CdPb<sub>4</sub>STe<sub>4</sub> (space group R3m), (11-20) slab, 6.6 Å film | PBEsol | ionization potential: 4.5 eV
Pb<sub>4</sub>TeSe<sub>3</sub>, two-dimensional crystal | r²SCAN (remark: doubtful) | ionization potential: 4.5 eV
ZnNaAs (space group P4/nmm), (100) slab, 4.1 Å film | vdW-DF-cx | ionization potential: 3.1 eV
Bi<sub>3</sub>SbS<sub>2</sub>Te<sub>4</sub> (space group Cm), two-dimensional crystal, 2 layers | rVV10 (remark: doubtful) | ionization potential: 5.0 eV
ZrSiO<sub>4</sub> (zirconium silicate) (space group I-4m2), (100) slab, 5.6 Å film | PBEsol | ionization potential: 5.9 eV
Zn<sub>3</sub>Hg<sub>2</sub>S<sub>4</sub>Se (space group R3m), (11-20) slab, 7.9 Å film | PBEsol | ionization potential: 5.8 eV
CrSBr (chromium sulfide bromide) (space group Pmmn), two-dimensional crystal, 2 layers | HSE06 | ionization potential: 7.0 eV
Sc3In2N5 (space group Immm), (010) surface, 6.9 Å film | PBEsol | ionization potential: 4.1 eV
Hg<sub>2</sub>Cd<sub>3</sub>Te<sub>5</sub> (space group I-4m2), (100) slab, 6.9 Å film | PBEsol | ionization potential: 5.0 eV
SnS<sub>2</sub> (tin disulfide) (space group Fd-3m), (001) slab, 7.8 Å film | PBEsol | ionization potential: 6.0 eV [observed: SnS2 (2H polytype, hexagonal layered, P-3m1): ionisation energy 6.44 eV (single crystal, (001) face, 300 K, XPS valence band and secondary electron cut-off)]
SnSiO<sub>4</sub> (space group C222<sub>1</sub>), (110) slab, 5.1 Å film | PBE0@PBE | ionization potential: 10.0 eV
K2PtS2 (space group Immm), (010) surface, 13.7 Å film | LAK | ionization potential: 4.2 eV
ScGaN2 (space group Pmmn), (010) surface, 4.5 Å film | revTPSS | ionization potential: 4.0 eV
Gd<sub>2</sub>O<sub>2</sub>Se (gadolinium oxyselenide) (space group I4/mmm), (101) slab, 7.3 Å film | PBEsol | ionization potential: 4.3 eV
SnLi<sub>2</sub>N<sub>2</sub> (space group P-3m1), (11-20) slab, 9.8 Å film | PBE+D3(BJ) | ionization potential: 4.3 eV
ZnSe (zinc selenide), film with its surfaces parallel to the (110) planes, about 8 Å thick | RPBE | ionization potential: 5.5 eV
2H-tungsten ditelluride, two-dimensional crystal, 4 layers | PBE+rVV10L | ionization potential: 4.7 eV
CuPt-ordered Ga<sub>2</sub>AsSb, (11-20) slab, 6.4 Å film | PBE | ionization potential: 4.8 eV
SnO<sub>2</sub> (tin dioxide) (space group P3<sub>2</sub>21), (0001) slab, 10.4 Å film | LAK | ionization potential: 7.7 eV [observed: SnO2 (P42/mnm): ionisation energy 7.9 eV]
MoSSe (space group P-3m1), two-dimensional crystal, 1 layer | PBE+D3(BJ) (remark: doubtful) | ionization potential: 6.0 eV
AgCl (space group P63mc), (10-10) surface, 3.6 Å film | HSE06@PBE | ionization potential: 6.6 eV [observed: AgCl (Fm-3m): ionisation energy 6 eV (photoemission threshold)]
CuPt-ordered In2PAs (space group R3m), (11-20) surface, 6.3 Å film | revPBE | ionization potential: 4.9 eV
Al2CS (space group R3m), (11-20) surface, 10.4 Å film | r²SCAN | ionization potential: 4.8 eV
cinnabar CdTe (space group P3121), (10-10) surface, 5.2 Å film | HSE06@PBE | ionization potential: 5.7 eV [observed: CdTe (phase not stated): ionisation energy 5.78 eV (p-type, quoted as hole affinity)]